Computed values

compound & space group & case & expt. & theory & remark & valence band maximum below the vacuum level [eV] \\
\hline
(11-20)-oriented MgBeZnTe3 surface & P3m1, #156 & thickness t = 10.6 Å & - & r²SCAN & - & 5.64 \\
Ba2GeO4 & I4/mmm & (001) surface, 12.9 Å film & - & PBEsol & - & 3.14 \\
(100)-oriented Cd3Hg2SeTe4 surface & Imm2, #44 & thickness t = 4.6 Å & - & PBEsol & - & 5.22 \\
SnO2 & - & two-dimensional crystal & - & PBEsol & - & 8.41 \\
(110)-oriented Mg2Nb2O7 surface & C2/m, #12 & thickness t = 10.4 Å & - & r²SCAN & - & 7.47 \\
SnS & I4/m & (100) surface, 5.5 Å film & SnS (Pnma): ionisation energy = 4.71 eV (single crystal, (100) face, XPS valence band edge and secondary electron cutoff) & r²SCAN & - & 5.08 \\
(100)-oriented AgCd2AlS4 surface & I-42m, #121 & thickness t = 5.7 Å & - & HSE03 & - & 6.68 \\
Mo2SSe3 & Pmc21, #26 & two-dimensional crystal, 1L & - & r2SCAN+D3(BJ) & doubtful & 5.85 \\
(100)-oriented CsK2OsO4 surface & I-4m2, #119 & thickness t = 6.4 Å & - & HSE06 & - & 3.52 \\
(10-10)-oriented KRhSe2 surface & P-3m1, #164 & thickness t = 16.5 Å & - & PBEsol & - & 3.59 \\
Rb4BeP2 & - & film with its surfaces parallel to the (11-20) planes, around 9 Å in thickness, indices relative to the ordered structure's axes & - & r²SCAN & - & 2.55 \\
(100)-oriented In2Al3N5 surface & C2, #5 & thickness t = 14.6 Å & - & r2SCAN+D3(BJ) & - & 4.10 \\
(010)-oriented HgZnSe2 surface & Cm, #8 & thickness t = 6.2 Å & - & HSE06 & - & 6.03 \\
Hf2TiS6 & - & neutral sulfur-on-hafnium antisite (S_Hf) in a sheet, 36-atom supercell & - & LDA & doubtful & 6.46 \\
LuH2Br & - & two-dimensional crystal & - & HSE12 & - & 5.45 \\
(110)-oriented BaAg2SiSe2Te2 surface & Fmm2, #42 & thickness t = 7.3 Å & - & rMS-RPBEl & - & 5.15 \\
(10-10)-oriented CsK2At3 surface & P-3m1, #164 & thickness t = 13.5 Å & - & LDA & - & 4.63 \\
(110)-oriented Fr2NaFeCl6 surface & Fm-3m, #225 & thickness t = 14.6 Å & - & r²SCAN & - & 6.65 \\
SrMgZn2F8 & Cmmm & (010) surface, 7.0 Å film & - & HSE06 & - & 9.54 \\
Ca4GeS5 & - & film with its surfaces parallel to the (100) planes, around 9 Å in thickness, indices relative to the ordered structure's axes & - & AM05 & - & 3.90 \\
Ga2TeSe & Pnma, #62 & two-dimensional crystal, thickness of 2 layers & - & r2SCAN+rVV10 & - & 5.43 \\
HgZnS2 & - & film with its surfaces parallel to the (100) planes, ~10 Å thick, indexed on the ordered crystal's axes, outermost S replaced by Te & - & PBEsol & - & 5.36 \\
(100)-oriented KP surface & P212121, #19 & thickness t = 12.0 Å & - & HSE06 & - & 2.54 \\
SnGeBi4Se8 & Cm, #8 & two-dimensional crystal, 1L & - & HSE06+D3(BJ) & doubtful & 6.01 \\
Hf2ZrTiSe8 & P2/m, #10 & two-dimensional crystal, 1L & - & LDA & - & 5.56 \\
AsP3 & Cm, #8 & two-dimensional crystal, thickness of 4 layers & - & LDA & doubtful & 5.47 \\
W2Mo3Se10 & - & two-dimensional crystal & - & HSE06 & - & 5.61 \\
Sr2RuCuO6 & I4/m & (100) surface, 5.2 Å film & - & HSE06 & - & 5.70 \\
CsAlSe2 & C2/c & (001) surface, 22.2 Å film & - & HSEsol & - & 5.78 \\
Na2PdCl6 & R-3, #148 & two-dimensional crystal, 1L & - & PBEsol & - & 7.79 \\
(010)-oriented CdHgZn2Te4 surface & Cm, #8 & thickness t = 11.1 Å & - & mBEEF & - & 5.53 \\
BiSbSe3 & Pmn21 & sheet, 3 layers & - & HSE06+D3(BJ) & doubtful & 5.28 \\